Task: estimate the r2SCAN+rVV10 result for trigonal FrRb2Br3 in P-3m1.
Answer: nearest-neighbour bond length d(Rb–Br) 3.44 Å and nearest-neighbour bond length d(Fr–Br) 3.66 Å

Q: What does r2SCAN meta-GGA give for cubic TiFe4Sn in F-43m?
A: The real part of the dielectric function at 633 nm is -2.0 and the optical dielectric constant (imaginary part, 633 nm) is 23.

Q: What does r2SCAN meta-GGA give for tetragonal TaB2 in I41/amd?
A: The CIE L* is 92, the CIELAB a* (+ red, − green) is -2, the CIE 1976 b* coordinate is 7 and the chroma C* is 7.

Q: What does r2SCAN meta-GGA give for hexagonal Ta3SbS8 in P63mc?
A: The nearest-neighbour bond length d(Ta–S) is 2.39 Å and the nearest-neighbour bond length d(Sb–S) is 2.55 Å.

Q: What does r2SCAN+rVV10 give for Rb3CaMg2Br9 in P-3m1?
A: The formation energy is -1.95 eV per atom.

Q: What does r2SCAN meta-GGA give for hexagonal Mg3Pd2AuGa3 in P-62m?
A: The imaginary part of the interband dielectric function at 0.5 eV is 77, the imaginary part of the interband dielectric function at 0.75 eV is 61, the imaginary part of the interband dielectric function at 1 eV is 52, the imaginary part of the interband dielectric function at 1.25 eV is 36, the imaginary part of the interband dielectric function at 1.5 eV is 35 and the imaginary part of the interband dielectric function at 2 eV is 15.

Task: estimate the r2SCAN meta-GGA result for orthorhombic Rb3Rh2O4 in Cmcm.
Answer: hole effective mass along [001] 3.4 m₀ and hole effective mass along a 20 m₀

Task: estimate the r2SCAN meta-GGA result for cubic Rb4PbMg3F12 in Im-3m.
Answer: mean atoms-in-molecules (AIM) basin volume for Rb 23.3 Å^3, mean atoms-in-molecules (AIM) basin volume for Pb 18.8 Å^3, mean atoms-in-molecules (AIM) basin volume for Mg 4.7 Å^3 and mean atoms-in-molecules (AIM) basin volume for F 15.0 Å^3

Task: estimate the r2SCAN meta-GGA result for monoclinic ordered TiTa0.5Nb0.5C2 in P2/m.
Answer: bulk modulus 292 GPa

Task: estimate the r2SCAN+rVV10 shifted to the HSE06 gap result for tetragonal Fr4KBr5 in I4/m.
Answer: absorption threshold for vertical transitions at α = 1 μm⁻¹ 5.12 eV, theoretical absorption threshold measured from the band-gap energy 0.09 eV, absorption threshold for vertical transitions at α = 10 μm⁻¹ 5.96 eV, direct optical absorption coefficient α at λ = 589 nm 0.00 per μm and ideal PCE at 0.5 μm absorber thickness (direct transitions only) 0.0 %

Q: What does r2SCAN meta-GGA give for tetragonal NiAl14 in P42/mnm?
A: The real part of the dielectric function at 633 nm is -49 and the optical dielectric constant (imaginary part, 633 nm) is 26.

Q: What does r2SCAN+rVV10 give for orthorhombic BaH2Br4 in Fdd2?
A: The E_above_hull is 58 meV atom⁻¹, the cohesion energy is 3.02 eV per atom and the density ρ is 4.04 g/cc.

Task: estimate the r2SCAN+rVV10 result for monoclinic Ba2CeAg2Se5 in C2/m.
Answer: formation energy -1.60 eV per atom

Task: estimate the HSE06 hybrid DFT result for BaAs in C2/m.
Answer: theoretical lowest direct bandgap 0.47 eV, theoretical band-gap energy (incl. SOC) 0.43 eV and theoretical Eg^dir (with SOC) 0.47 eV

Task: estimate the r2SCAN+rVV10 result for monoclinic K3YU2S6 in C2/m.
Answer: absolute value of the spin moment μS at the U site (SOC included) 2.40 Bohr magnetons and net μ_spin (SOC) 5.77 μB per formula unit

Task: estimate the GW (G0W0 from r2SCAN) result for tetragonal ordered Ba0.25Sr0.75TiO3 in P4/mmm.
Answer: theoretical band gap Eg 3.57 eV
In the lab, Ba0.25Sr0.75TiO3 (alloy, Pm-3m) shows a band gap of 3.4 eV (film, UV-vis spectrophotometry).